DFT results

At the GLLB-SC level, B₁₂GeC₂ (Cm) (ε_[001] = -2.4%, uniaxial) shows a calculated smallest direct gap of 3.978 eV.
According to LDA, BiScNa₂Sb (P4/nmm) (at 2 GPa) has a density of states within about 0.2 eV of the Fermi level of 0.861 states/eV per atom.
According to LDA, Ru (Im-3m) has a density of states within about 0.2 eV of the Fermi level of 1.980 states/eV per atom and a mean Fermi velocity of 3.636 10⁵ m/s.
Experiment gives Os (P63/mmc) a melting point of 3306 K (CRC Handbook value). At the r2SCAN level, Os (P6₃/mmc) shows a density of states within about 0.2 eV of the Fermi level of 0.570 states/eV per atom, a mean Fermi velocity of 8.217 10⁵ m/s and a melting point of 3069 K.
Experiment gives unstrained Ni2MnSn (L2_1 Heusler, Fm-3m) a saturation moment per atom of 0.995 μB. At the PBEsol level, Heusler Ni2MnSn (Fm-3m) (+1.6% biaxial strain in the (111) plane, other dimensions held) shows a net moment of 1.0 μB/atom.
According to LDA, SiSSe (P3m1) has a shear modulus (Hill average) of 31.31 GPa, a Young's modulus (Hill average) of 76.41 GPa, an elastic constant C11 of 192.8 GPa, an elastic constant C12 of 44.97 GPa and an elastic constant C13 of 11.19 GPa.
At the PBE level, Hf₃Si₃N₈ (R-3m) shows a calculated band gap of 0.0 eV.
According to LAK, V₄BiLiO₁₂ (P-1) has a calculated band gap of 2.0 eV.